Calculated properties

Fe3Sn2 [R-3m]; DFT (r2SCAN); net spin moment 1.38 μ_B/atom [observed: net moment 1.26 μB/atom (roughly, at 5 K, by magnetometry, on a single crystal)]
FeGaY [P4/nmm], +2% biaxial strain in the (110) plane; rSCAN; volume per atom 19.5 Å3/atom
H$_{6}$TiZn [R$\bar{3}$m]; DFT-PBEsol; mean density of states in a window of roughly ±0.2 eV centred on E$_{F}$ 0.328 states/eV per atom
ScV2 [P6/mmm], +3% biaxial strain in the (0001) plane; DFT (r2SCAN); mean density of states in a window of roughly ±0.2 eV centred on E$_{F}$ 0.798 states/eV per atom; average Fermi velocity 3.198 10⁵ m/s; strain energy per atom 22.37 meV per atom; average in-plane normal stress (+ tensile, − compressive) 7.115 GPa
ILuS [R$\bar{3}$m]; PET-OMat-S+D3(BJ) (machine-learned potential); volume per atom 29.0 Å3/atom
chalcopyrite AlCuTe$_{2}$, +1.6% uniaxial strain along [100]; HSE12s; calculated direct band gap 2.307 eV [observed: unstrained AlCuTe2 (I-42d): band gap 2.06 eV (approximate)]
ordered Sc$_{0.25}$Al$_{0.75}$N [P$\bar{4}$3m]; HSE06+BSE; binding energy E$_{bind}$ of the lowest momentum-direct exciton 0.365 eV; refractive index at λ = 589 nm from the Bethe–Salpeter equation 2.372
CdMgO$_{6}$Zn$_{4}$ [P3], +3% biaxial strain in the (0001) plane; HSEsol; calculated direct band gap 2.430 eV
CdLi$_{2}$S$_{2}$Se$_{2}$Si [Pm]; MS2 (remark: doubtful: it includes the strain energy of another functional's geometry); energy difference ΔE with respect to the Fmm2 ordered configuration 1.097 meV per atom
C$_{4}$N$_{5}$S$_{3}$ [P$\bar{1}$], -2% uniaxial strain along [010]; rVV10; volume per atom 13.5 Å3/atom [observed: unstrained C4N5S3 (P-1): volume 13.91 Å³/atom (293 K, diffraction)]
chalcopyrite AgGaS$_{2}$ [I$\bar{4}$2d]; DFT (r2SCAN); harmonic mean of the directional hole effective masses 0.531 m_0; median energy of optical transitions 6.097 eV
ordered InSe$_{0.5}$S$_{0.5}$ [R3m]; PBEsol+D3; volume per atom 27.0 Å3/atom
CaGdPTe [R3m]; SevenNet-0 (machine-learned potential); E$_{form}$ -1.55 eV/atom
Nb3Ta5 [P4/mmm], on the lattice of V3Ta5; WC; calculated band gap E$_{g}$ 0.00 eV
Bi$_{3}$S$_{3}$Sb [P2$_{1}$/m]; DFT (r2SCAN); calculated band gap E$_{g}$ 0.86 eV
Cd$_{2}$Se$_{3}$TeZn$_{2}$ [C2], +1% biaxial strain in the (001) plane, other dimensions held; GW (G₀W₀@r2SCAN); calculated band gap E$_{g}$ 1.62 eV
MgZnS2 [R3m]; DFT-PBEsol; calculated band gap E$_{g}$ 2.35 eV
Fe2Se3O12 [P21/c]; CHGNet 0.3.0 (machine-learned potential) (remark: not the ground state); volume per atom 14.2 Å3/atom
BaGe$_{4}$O$_{6}$Sr [Amm2]; DFT-PBEsol; E$_{form}$ -1.93 eV/atom
Cd$_{3}$S$_{2}$Se [P6$_{3}$mc], at 2 GPa; evGW@r2SCAN; calculated band gap E$_{g}$ 2.09 eV
AlI$_{4}$O$_{12}$Rb [C2]; SOGGA (remark: doubtful); effective mass of electrons 2.73 m_0
ilmenite-type GeMgO$_{3}$ [R$\bar{3}$], -1.5% uniaxial strain along [1-100], other dimensions held; PET-OMAD-S (machine-learned potential); strain energy per atom 2.464 meV per atom; uniaxial stress (+ tensile, − compressive) -5.434 GPa
C28H14F2N4 [P-1]; DFT (LDA) (remark: doubtful: the gap is so narrow that the bands may be inverted); effective mass of electrons 1.21 m_0
Fe$_{5}$Zn [Cmmm]; DFT (LDA); mean density of states in a window of roughly ±0.2 eV centred on E$_{F}$ 0.939 states/eV per atom; electron spin polarization in an energy window around E$_{F}$ -9.53 %; maximum atom-resolved spin moment 2.158 μB
CrMoPt$_{2}$Ti$_{4}$ [P4/mmm], on the lattice of Ti4CrMoCo2; LAK (remark: doubtful: the cells may be in different spin or electronic states, so their differences needn't come from the stated change); mean density of states in a window of roughly ±0.2 eV centred on E$_{F}$ 0.590 states/eV per atom
CuPbF6 [P-3]; SevenNet-0 (machine-learned potential) (remark: doubtful: it relaxed to a cell whose proportions differ from the given one's by over 8%); bulk modulus B 15 GPa
Fe$_{2}$Ga$_{2}$Ir$_{2}$TiZr [I$\bar{4}$]; MS-B86bl (remark: doubtful: it includes the strain energy of another functional's geometry); E$_{form}$ -0.51 eV/atom
TaRh3Co3Al [Amm2], +1.5% shear strain between [001] and [010]; hybrid DFT (HSE06); calculated band gap E$_{g}$ 0.00 eV
B$_{2}$Si$_{2}$U$_{3}$ [I4/mmm]; MACE-MPA-0 (machine-learned potential); volume per atom 16.6 Å3/atom
MoSbF6 [R-3]; DFT-PBEsol; maximum atom-resolved spin moment 2.454 μB; median energy of optical transitions 7.197 eV; harmonic mean of the directional hole effective masses 3.332 m_0
F$_{3}$K$_{3}$O$_{3}$Te [R3]; DFT-PBEsol; effective mass of electrons 0.77 m_0
NiSi [C2/m]; DFT-PBEsol; mean density of states in a window of roughly ±0.2 eV centred on E$_{F}$ 0.320 states/eV per atom